Calculated properties

[PW91] Pb1 Si1 (space group Pm-3m): density of states within about 0.2 eV of the Fermi level = 0.617 states/eV per atom
[PBEsol] GaP (gallium phosphide): volume = 20.1 Å³/atom; vs experimental value: volume 20.24 Å³/atom (diffraction)
[LDA] Ag4 Al1 La2 Zn1 (space group R-3m): density of states within about 0.2 eV of the Fermi level = 0.546 states/eV per atom
[RPBE] Co1 Cu2 Ti1 (space group Pmmm): mean Fermi velocity = 3.240 10⁵ m/s, spin polarisation near the Fermi level = -18.16 %, largest spin moment on one atom = 0.694 μB
[r2SCAN] antifluorite rubidium selenide (space group Fm-3m), 4 GPa: volume = 36.5 Å³/atom; vs experimental value: Rb2Se (Fm-3m) at ambient pressure: volume 42.97 Å³/atom (diffraction)
[r2SCAN] In5GaNAs5 (space group P3m1): density = 5.562 g/cm³, mean distance to the nearest neighbour = 2.500 Å, lattice constant a = 4.173 Å, lattice constant c = 20.43 Å, mean distance from the N site to its 4 nearest neighbours = 2.375 Å
[PBEsol] Ag1 Au1 Cu2 (space group Pmm2), biaxially strained by +1% in the (001) plane, cell otherwise fixed (remark: doubtful): density of states within about 0.2 eV of the Fermi level = 0.291 states/eV per atom
[BLYP] HfSiTe, sheet: work function = 4.45 eV
[r2SCAN] Al6 Cu1 Ni5 (space group Cmmm): density of states within about 0.4 eV of the Fermi level = 0.333 states/eV per atom
[PBE] Co2 Fe3 Ni1 (space group Cmmm), +1.5% equibiaxial strain in (010): longest distance from Co to its first shell of neighbours = 3.050 Å, strain normal to the (010) plane = -1.379 %
[HSE06@PBE] Cd2 S2 Se1 Zn1 (space group P3m1), uniaxially strained by +2.4% along [11-20]: calculated smallest direct gap = 1.843 eV
[PBE] Pb1 Te3 Ti1, free-standing 2D crystal: work function = 4.88 eV